{"formula": "Ti3Si (titanium silicide)", "sg": "Pm-3m", "xc": "r2SCAN", "a [angstrom]": 3.960, "crystal density [g/cm^3]": 4.591, "average distance from each atom to its closest neighbor [angstrom]": 2.800}
{"formula": "Ga5Al2P3Sb4", "sg": "R3m", "xc": "r2SCAN", "a [angstrom]": 4.142, "cell length c [angstrom]": 71.07, "crystal density [g/cm^3]": 4.636, "average distance from each atom to its closest neighbor [angstrom]": 2.480, "minimum first-shell distance around Ga [angstrom]": 2.370, "longest Ga bond length in the first coordination shell [angstrom]": 2.654}
{"formula": "Sr2SnPbSi", "sg": "Pm", "xc": "r2SCAN", "a [angstrom]": 4.174, "length of lattice vector b [angstrom]": 4.756, "cell length c [angstrom]": 8.151, "crystal density [g/cm^3]": 5.614, "average distance from each atom to its closest neighbor [angstrom]": 2.967, "β angle of the conventional unit cell [°]": 104.6}
{"formula": "open-framework Si (Si24)", "sg": "Cmcm", "case": "-0.5% biaxial strain in the (010) plane", "xc": "HSE06", "a [angstrom]": 3.810, "length of lattice vector b [angstrom]": 10.71, "cell length c [angstrom]": 12.62, "crystal density [g/cm^3]": 2.173, "average distance from each atom to its closest neighbor [angstrom]": 2.338, "minimum first-shell distance around Si [angstrom]": 2.335, "measured": "Si (Cmcm): a = 3.815, b = 10.684, c = 12.628 Å (single crystal, 100 K, single-crystal X-ray diffraction, on the paper's own axes); unstrained Si (Si24, Cmcm): density = 2.163 g/cm³"}